First-principles data

SrYGa intermetallic [I4/mmm] was studied in DFT (r2SCAN), where its cell length a equals 5.065 Å, its unit-cell parameter c equals 15.07 Å, its density equals 4.232 g/cm^3 and its average nearest-neighbor distance ⟨dNN⟩ equals 3.053 Å.
Within r2SCAN+D3(BJ)-ATM, Ti3WO8 [Immm] is found to have a net magnetic moment μ of 0.16 Bohr magnetons per atom.
Within hybrid DFT (HSE06), the barium lanthanum tin oxide BaLa2SnO6 [R3] is found to have a lowest Γ-point phonon frequency excluding acoustic modes (imaginary reported as negative) of 78.98 1/cm.
Within MVS, the yttrium scandium carbide YScC [P2/m] is found to have an electronic DOS in a window of about ±0.2 eV centered on the Fermi energy of 0.596 states/eV per atom.
CaMg2Bi2 intermetallic [P-3m1] was studied in DFT (PBEsol), where its average lattice thermal conductivity at 300 K equals 4.172 W m-1 K-1, its lattice thermal conductivity κ⊥ (normal to c) at 300 K equals 4.021 W m-1 K-1, its lattice thermal conductivity parallel to c (300 K) equals 4.474 W m-1 K-1 and its average lattice thermal conductivity of the isotopically pure crystal at 300 K equals 4.191 W m-1 K-1. When it is measured, the thermal conductivity is 2.91 W/(m K) (polycrystal, 295 K, less the electrons' part, measured total less Wiedemann-Franz electronic part) and the thermal conductivity is 2.9 W/(m K) (polycrystal, 302 K, less the electrons' part).
Within DFT (PBEsol), InB3N3As [R3m] is found to have a formation energy of -0.06 eV per atom.
the hafnium palladium phosphide HfPd2P2 [P-3m1] was studied in LAK, where its electronic DOS in a window of about ±0.2 eV centered on the Fermi energy equals 0.629 states/eV per atom.
K2NaLiZn2Te4 [C222] was studied in hybrid DFT (HSE06), where its calculated bandgap equals 2.12 eV.
Cd2Hg5Te7 [R3m] was studied in PET-OMat-S (machine-learned potential), where its G_VRH equals 15.28 GPa, its Young's modulus E in the Hill approximation equals 39.91 GPa, its elastic modulus C11 equals 58.84 GPa, its elastic modulus C12 equals 23.78 GPa, its elastic modulus C13 equals 20.04 GPa and its elastic modulus C33 equals 62.94 GPa.
Within hybrid DFT (HSE06), ScRhCu2 intermetallic [P4/mmm] is found to have an electronic DOS in a window of about ±0.2 eV centered on the Fermi energy of 0.160 states/eV per atom, a mean Fermi speed of 5.949 10⁵ m/s, a G_VRH of 58.67 GPa, a Young's modulus E in the Hill approximation of 154.2 GPa, an elastic modulus C11 of 210.4 GPa and an elastic modulus C12 of 108.6 GPa.
Within DFT (PBEsol), BaGeSb [P-6m2] (remark: doubtful) is found to have an electronic DOS in a window of about ±0.2 eV centered on the Fermi energy of 0.512 states/eV per atom and a mean Fermi speed of 6.112 10⁵ m/s.
Within DFT (PBEsol), Sc2ZrZn6 intermetallic [P6/mmm] is found to have a bulk modulus of 96 GPa.
Within MACE-MPA-0 (machine-learned potential), MoTa2W3 intermetallic [P2/m] is found to have a lowest Γ-point phonon frequency excluding acoustic modes (imaginary reported as negative) of 103.3 1/cm.
Within vdW-DF-cx, the hafnium niobium nitride HfNbN2 [Pmma] is found to have an electronic DOS in a window of about ±0.2 eV centered on the Fermi energy of 0.435 states/eV per atom.
In3PAsSb [C222] was studied in DFT (PBEsol), where its θD from elastic constants equals 232.5 K.
Within HSE06+D3(BJ), HfSSe [P3m1] (+1% (0001) biaxial strain) is found to have a calculated bandgap of 1.06 eV.